Computed values

insoluble anhydrite (CaSO4) by r2SCAN meta-GGA → volume 12.7 Å³ per atom [measured: volume 12.72 Å³/atom (diffraction)]
CaPtCd in P-62m, wavelength: 633, thickness: 10 by r2SCAN meta-GGA → least plasma energy over polarisations 3.99 eV, ratio of the second-greatest to the greatest of the three principal plasma energies 1, reflectance at 633 nm 64 %, plasmonic quality −ε1/ε2 at 633 nm 0.60, lightness L* 83, redness a* -1
CrSBr in P42/mmc, no. 131 by r2SCAN+rVV10 (remark: the magnetic order is undecided) → net magnetic moment 1.00 μB per atom [measured: CrSBr (orthorhombic layered van der Waals, Pmmn): saturation moment per atom 0.9167 μB (single crystal, in a saturating field, magnetization)]
In2CaAs2 in P63/mmc, no. 194 by r2SCAN+rVV10 → mean electron effective mass 0.08 electron masses
Ba2GaAlGe2 in P-6m2 by r2SCAN+rVV10 → volume 27.6 Å³ per atom
Os2NiW in Cmcm, no. 63 by r2SCAN meta-GGA → volume 13.5 Å³ per atom
Re2Y in Fd-3m, no. 227 by anisotropic Eliashberg theory in PBEsol → superconducting temperature by anisotropic Eliashberg theory 7.4 K [measured: Re2Y (C14, P63/mmc): superconducting temperature 1.83 K]
Nb3Se4 in P63/m by r2SCAN meta-GGA → density 6.41 g/cm³, energy above competing phases -48 meV/atom, cohesive energy 5.23 eV/atom, states at Fermi level 0.46 per eV per atom